Cs9Tl4O3 (I23): theory against experiment

### Volume
| source | value | notes |
|---|---|---|
| r2SCAN | 38.64 Å³/atom | calculated |
| expt. | 37.36 Å³/atom | 298 K, diffraction |